Simulation summary

With r2SCAN, we obtain for ordered ZnS0.4Se0.4Te0.2 in I-4m2 an average volume per atom of 22.5 Å3/atom.
Calculations on 2H-niobium(IV) sulfide with HSE06+D3(BJ) (remark: without LO-TO splitting) yield a highest-frequency Γ mode without LO–TO splitting of 440 cm⁻¹. In the lab, NbS2 (3-layer polytype, R3m) shows a highest zone-centre phonon of 450 cm⁻¹ (Raman spectroscopy).
With r2SCAN, we obtain for L12 TiPd3 in Pm-3m (-0.75% equibiaxial strain in (111)) a min. optical phonon freq. at Γ (imag. as negative) of 137.7 cm⁻¹.
With HSE06, we obtain for Bi4O4TeS in Cmmm (remark: without LO-TO splitting) a highest-frequency Γ mode without LO–TO splitting of 478 cm⁻¹.
With LDA, we obtain for Sc2InC in R3m (remark: doubtful: it includes the strain energy of another functional's geometry) a formation energy of -0.58 eV/atom.
Calculations on NbRuIrCo in Pmmm (+1.6% biaxial strain in (001), no Poisson relaxation) with HSE03+SOC yield a DOS near E_F (about ±0.2 eV) of 0.539 states/eV per atom, an avg. Fermi velocity v_F of 5.166 10⁵ m/s, an elastic strain energy of 14.42 meV atom⁻¹ and an average in-plane normal stress (+ tensile, − compressive) of 10.14 GPa.
Calculations on SrAg2Se2 in I4/mmm with PBEsol (remark: doubtful) yield a hole effective mass (harmonic mean over directions) of 0.820 m₀.
With SOGGA, we obtain for MnRh2Al3 in P4/mmm an average volume per atom of 12.8 Å3/atom.
With HISS+SOC, we obtain for ordered Mg0.2Zn0.8Se0.4Te0.6 in I-4m2 (uniaxial [001] strain of +2.4%) a theoretical bandgap energy of 2.06 eV.
With HSE06+D3(BJ), we obtain for Sb2S2Te in R3m a theoretical bandgap energy of 0.86 eV.
Calculations on Ag2ZnSnS2Se2 in Fmm2 with r²SCAN+rVV10 (remark: doubtful: the gap is so narrow that the bands may be inverted) yield an effective mass of electrons of 0.07 m₀.
With optPBE-vdW, we obtain for PtAlSn in F-43m a theoretical bandgap energy of 0.00 eV.